DFT results

Bi₂Ti₂S₅ (P6̄m2, #187) by r²SCAN+D4, from the optical spectrum => plasma energy of the free electrons 3.97 eV
BeGeN₂ (Pna2₁, #33) by r²SCAN+rVV10 => volume 9 Å³ per atom
magnesium dithiocyanate (P2₁/c, #14) by r²SCAN, of the electrons alone, at long wavelengths => refractive index 1.749, birefringence 0.404
ThCuBeSi₂ (I4̄m2, #119) by r²SCAN+rVV10 => density 7.50 g/cm³, energy above competing phases 54 meV/atom, cohesive energy 5.26 eV/atom, states at Fermi level 0.40 per eV per atom
BAsO₃ (Cc, #9) by r2SCAN => static dielectric constant 5
AgNbSe₂ (P6₃/mmc, #194) by r2SCAN => density 7.45 g/cm³, energy above competing phases 117 meV/atom, cohesive energy 4.23 eV/atom
SrCu₂GeSe₄ (I222, #23) by r²SCAN+rVV10 => net magnetic moment 0.0 μB per atom
Sc₃Ti₂N₅ (R3̄m, #166) by r2SCAN => formation energy -2.1 eV per atom
MgRh₂Sn (Fm3̄m, #225) by r2SCAN => net magnetic moment 0.0 μB per atom
B2SO6 (Fdd2) by r²SCAN+rVV10 => formation energy -1.9 eV per atom
Sc₃GaO (Pm3̄m, #221) by r2SCAN => formation energy -1.6 eV per atom
gallium monoarsenide (P6₂22, #180) by r²SCAN+D4 => volume 20 Å³ per atom [measured: GaAs (F-43m): volume = 22.59 Å³/atom (diffraction)]